Simulation summary

PET-OMAD-S (machine-learned potential) predicts that Ge7Si (Cm, monoclinic) has a mean atomic volume of 22.4 Å^3/atom.

HSE gives LaPd (P63/mmc, hexagonal) a mean atomic volume of 27.1 Å^3/atom.

PET-MAD-S 1.6 (machine-learned potential) gives HfTiGe2O8 (I-4, tetragonal) (+0.8% isotropic strain within the (001) plane) a mean atomic volume of 10.0 Å^3/atom.

HSE gives Ir5GaAl4 (P4/mmm, tetragonal) a mean atomic volume of 13.4 Å^3/atom.

GGA-PBEsol predicts that Sr2AlNbO6 (Fm-3m) (+1.2% uniaxial strain along [111]) has a mean atomic volume of 11.8 Å^3/atom.

r²SCAN gives Fe5Al2C3 (R-3m, rhombohedral) a mean atomic volume of 10.2 Å^3/atom.

BEEF-vdW predicts that TiPtNiMg (F-43m, cubic) has a mean atomic volume of 15.0 Å^3/atom.

SevenNet-l3i5 (machine-learned potential) predicts that FeIn12 (Im-3, cubic) has a mean atomic volume of 24.9 Å^3/atom.

GGA-PBEsol gives Ba2NbMoO6 (Fm-3m, cubic) (external pressure of 5 GPa) (remark: not the ground state) a mean atomic volume of 12.9 Å^3/atom.

r²SCAN gives Mn2O3 (R-3, rhombohedral) (-3% isotropic strain within the (0001) plane) a mean atomic volume of 9.6 Å^3/atom. As measured, unstrained Mn2O3 (R-3) has a volume of 9.87 Å³/atom (diffraction).

rev-vdW-DF2 gives ZrPt2S6 (C2/m, monoclinic) a mean atomic volume of 19.8 Å^3/atom.

GGA-PBEsol predicts that Rb2NaFeBr6 (Immm, orthorhombic) (magnetic configuration: parallel) has a mean atomic volume of 30.8 Å^3/atom.

GGA-PBEsol gives Sn5C4O (Immm, orthorhombic) (-1.5% isotropic strain within the (001) plane) a mean atomic volume of 13.5 Å^3/atom.

BEEF-vdW gives Cd2Zn2Se3Te (P3m1, trigonal) a mean atomic volume of 28.8 Å^3/atom.

r²SCAN gives Ca5Cd4Al (P4/mmm) a mean atomic volume of 27.4 Å^3/atom.

MACE-MPA-0 (machine-learned potential) predicts that NbRh5 (Cmmm, orthorhombic) (-0.8% isotropic strain within the (010) plane) has a mean atomic volume of 14.6 Å^3/atom.

MACE-MPA-0 (machine-learned potential) gives ScZn2SbO6 (R3, rhombohedral) a mean atomic volume of 11.5 Å^3/atom.

PET-OMAD-S (machine-learned potential) gives NbPt5Cu2 (I4/mmm, tetragonal) a mean atomic volume of 14.3 Å^3/atom.

GGA-PBEsol gives MgZnSe2 (P4/mmm, tetragonal) a mean atomic volume of 19.3 Å^3/atom.

r²SCAN gives Mg4Pt3Hg (P4/mmm, tetragonal) a mean atomic volume of 16.5 Å^3/atom.

r²SCAN predicts that MgCdS2 (Cm, monoclinic) has a mean atomic volume of 24.0 Å^3/atom.

SOGGA11 predicts that Sr2GaSiAs (P21/m, monoclinic) has a mean atomic volume of 31.2 Å^3/atom.

vdW-DF2 predicts that ZnIn2GeN4 (I-42m) has a mean atomic volume of 14.7 Å^3/atom.

GGA-PBEsol gives Li2GeSe3 (Cc, monoclinic) a mean atomic volume of 23.3 Å^3/atom.